{"formula": "NiScSn", "sg": "#216", "case": "Au substitutional on Ni, 1 in 8", "xc": "LDA", "density of states within about 0.4 eV of the Fermi level [states/eV per atom]": 0.881}
{"formula": "C2N2Ti3V", "sg": "#123", "case": "neutral vacancy on the vanadium sublattice, 32-atom cell", "xc": "TM", "density of states within about 0.4 eV of the Fermi level [states/eV per atom]": 0.377}
{"formula": "Fe2IrZr3(110) slab", "sg": "#123", "case": "9.0 Å film", "xc": "HISS", "remark": "doubtful: it includes the strain energy of another functional's geometry", "surface energy [J/m2]": 1.3}
{"formula": "NbSi", "sg": "#198", "xc": "PBEsol", "density of states within about 0.4 eV of the Fermi level [states/eV per atom]": 0.509}
{"formula": "S6SeSn4Te", "sg": "#156", "xc": "rVV10", "remark": "doubtful", "density of states within about 0.4 eV of the Fermi level [states/eV per atom]": 0.204}
{"formula": "Fe5Pb", "sg": "P2/m", "xc": "PBEsol", "density of states within about 0.4 eV of the Fermi level [states/eV per atom]": 0.886, "spin polarisation near the Fermi level [%]": -16.92, "largest spin moment on one atom [μB]": 2.539}
{"formula": "KO5RuSr2(010) slab", "sg": "#71", "case": "6.1 Å film", "xc": "HSE06", "remark": "not the ground state", "largest spin moment on one atom [μB]": 1.670}
{"formula": "Zr3TiS8", "sg": "R-3m", "case": "sheet, 2 layers", "xc": "MS-PBEl", "ionization energy [eV]": 6.4}
{"formula": "AgCuMg3Y3Zn", "sg": "#143", "case": "In substitutional on Zn, 1 in 6", "xc": "r2SCAN", "density of states within about 0.4 eV of the Fermi level [states/eV per atom]": 0.766}
{"formula": "Au4In3Sb", "sg": "I4/mmm", "case": "neutral Au vacancy (next to 4 In and 2 Sb), 32-atom cell", "xc": "r²SCAN+SOC", "remark": "doubtful", "density of states within about 0.4 eV of the Fermi level [states/eV per atom]": 0.344}
{"formula": "AgW3", "sg": "#221", "xc": "OFR2", "density of states within about 0.4 eV of the Fermi level [states/eV per atom]": 0.585}
{"formula": "brownmillerite barium indate", "xc": "HSE06", "lattice constant a [Å]": 16.61, "lattice constant b [Å]": 6.145, "lattice constant c [Å]": 5.979, "expt.": "a = 16.754, b = 6.105, c = 5.973 Å (diffraction, on the paper's own axes)"}
{"formula": "AgPt4Zn5", "sg": "#123", "case": "neutral vacancy on the Pt sublattice (site 2 of 2), 40-atom cell, from the pure elements", "xc": "r²SCAN+SOC", "remark": "doubtful: it includes the strain energy of another functional's geometry", "defect formation energy [eV]": 1.3}
{"formula": "Zr3HfTi2Pd6", "sg": "Cmmm", "xc": "PBEsol", "bulk modulus [GPa]": 154}
{"formula": "Ag2Pd5Sc(100) slab", "sg": "#139", "case": "6.0 Å film", "xc": "r²SCAN+D3(BJ)", "work function [eV]": 4.4}
{"formula": "AuNaSe2", "sg": "#14", "xc": "r2SCAN", "calculated band gap [eV]": 1.1}
{"formula": "C3NZr6", "sg": "#5", "xc": "HSE06", "density of states within about 0.4 eV of the Fermi level [states/eV per atom]": 0.353, "energy of mixing from Zr3N2 and Zr3C2 in the Immm structure [meV/atom]": -17.48}
{"formula": "CdMg2Se5Zn2", "sg": "#160", "xc": "r²SCAN+D3(BJ)-ATM", "mean electron mass [m_e]": 0.15}
{"formula": "BiSbSSe2", "sg": "Cm", "xc": "SCAN", "mean electron mass [m_e]": 0.20}
{"formula": "Cu4Ge2Mn3", "sg": "#189", "case": "Si substitutional on Ge, 1 in 6", "xc": "BEEF-vdW", "density of states within about 0.4 eV of the Fermi level [states/eV per atom]": 0.568, "spin polarisation near the Fermi level [%]": -31.11, "net spin moment of the cell [μB]": 27.12, "largest spin moment on one atom [μB]": 3.032}
{"formula": "Sn2SrTe3", "sg": "#71", "xc": "LDA", "mean electron mass [m_e]": 0.13}
{"formula": "Ni2PdSn4", "sg": "#166", "case": "neutral native Sn interstitial, 28-atom cell", "xc": "HSE06", "density of states within about 0.4 eV of the Fermi level [states/eV per atom]": 0.275}
{"formula": "Ba2LaNbO6", "sg": "#12", "xc": "HSE06", "calculated widest gap near the Fermi level [eV]": 4.601, "calculated gap between filled and empty levels [eV]": 4.601}
{"formula": "AlAuTa", "sg": "#129", "xc": "PBEsol", "remark": "without LO-TO splitting", "top optical phonon [cm-1]": 265}